Calculated properties

With rVV10, we obtain for Co2MnGe (Fm-3m) a lattice constant a of 5.760 Å. In the lab, it shows a = 5.743 Å (L2_1 full Heusler).
With PBE+D3, we obtain for EuB₆ (europium hexaboride) (Pm3̄m, cubic) a lattice constant a of 4.122 Å. Experimentally, it has a = 4.178 Å (cubic, CsCl type).